PdCu2Ag (P4/mmm, #123) by PET-OMAD-S (machine-learned potential) → bulk modulus K 149 GPa
LaTiAs2 (R-3m, #166) by optB88-vdW → E_f -1.18 eV/atom
Li2AlBSe4 (I-4) by r2SCAN+D4 → lowest ω_opt(Γ) (< 0 if imaginary) 84.53 1/cm, average high-frequency dielectric constant 5.128, long-wavelength index of refraction (isotropic average) 2.265, birefringence (ne − no) 0.048
Hf2ScN (P63/mmc, #194) by DFT-PBEsol → electronic DOS in a window of about ±0.2 eV centered on the Fermi energy 1.034 states/eV per atom
MgHg2S3 (Cc), +3.6% uniaxial strain along [010], other dimensions held by DFT-HSE06 → lowest ω_opt(Γ) (< 0 if imaginary) 29.14 1/cm
Mn2CoGe (F-43m, #216), -1% equibiaxial strain in (001) by DFT-HSE06 (remark: doubtful: the run may have ended in a false, metastable or unconverged electronic or spin state) → net magnetic moment μ 2.25 μ_B/atom [measured: unstrained Mn2CoGe (F-43m): saturation moment per atom = 0.7475 μB (polycrystal, 5 K, SQUID)]
K2SrMgBi2 (P-4m2) by DFT (LDA) → E_f -0.66 eV/atom
GaAl3N4 (P3m1, #156), under 5 GPa by HSE06+BSE → BSE refractive index at 589 nm 2.237
Na2ScMnSe4 (P2/m, #10) by DFT-PBEsol → cell volume per atom 21.5 Å³/atom
Ag2SnCdCl6 (R3) by MACE-MPA-0 (machine-learned potential) (remark: without LO-TO splitting) → highest phonon wavenumber at q = 0 (without LO–TO splitting) 240 1/cm
La3Ge (I4/mmm, #139) by DFT-HSE06 → electronic DOS in a window of about ±0.2 eV centered on the Fermi energy 0.936 states/eV per atom, mean carrier speed at the Fermi energy 4.838 10⁵ m/s
NiPtCuAl (Pmmm, #47) by DFT-r2SCAN → electronic DOS in a window of about ±0.2 eV centered on the Fermi energy 0.271 states/eV per atom
RhNiSi4 (R-3m, #166) by DFT-HSE06 → lowest ω_opt(Γ) (< 0 if imaginary) 85.06 1/cm
MgZn4S4Se (R3m, #160) by DFT-PBEsol → lowest ω_opt(Γ) (< 0 if imaginary) 39.93 1/cm, average high-frequency dielectric constant 5.876, average lattice thermal conductivity at 300 K 12.14 W/(m·K), lattice thermal conductivity κ⊥ (normal to c) at 300 K 13.92 W/(m·K), isotopically pure lattice thermal conductivity κ_pure at 300 K, averaged over x, y and z 12.96 W/(m·K), long-wavelength index of refraction (isotropic average) 2.424
Au7Pt (Fm-3m, #225) by DFT-r2SCAN → cell volume per atom 17.2 Å³/atom
Mg4HgS2Se3 (R3m, #160) by AM05 → E_f -1.07 eV/atom
ZnCN2 (I-42d, #122), uniaxially strained by -1.5% along [110] by r2SCAN+D3(BJ)-ATM → average high-frequency dielectric constant 3.487, long-wavelength index of refraction (isotropic average) 1.867
ScHf4Cu (P4/mmm, #123) by r2SCAN+SOC → E_f -0.03 eV/atom
PdSn2 (Fm-3m, #225) by MS0 → cell volume per atom 22.1 Å³/atom [measured: PdSn2 (I41/acd): volume = 21.37 Å³/atom (diffraction)]
rock salt GaN (Fm-3m, #225), +4.5% equibiaxial strain in (110) by AM05 → cell volume per atom 10.1 Å³/atom [measured: unstrained GaN (P63mc): volume = 11.52 Å³/atom (diffraction)]
Na2AgF3 (Immm, #71) by r2SCAN+D4 → directional harmonic mean hole mass ⟨1/mh*⟩⁻¹ 2.003 mₑ
TaNb3N4O4 (Cm, #8) by DFT-r2SCAN → lowest ω_opt(Γ) (< 0 if imaginary) 74.01 1/cm
K2GeClBr3 (Immm, #71), using the Rb2GeClBr3 cell parameters by rev-vdW-DF2 → calculated minimum direct band gap 1.378 eV
PdCu3 (P63/mmc, #194) by DFT-PBEsol → electrical resistivity at 300 K 3.1 μΩ cm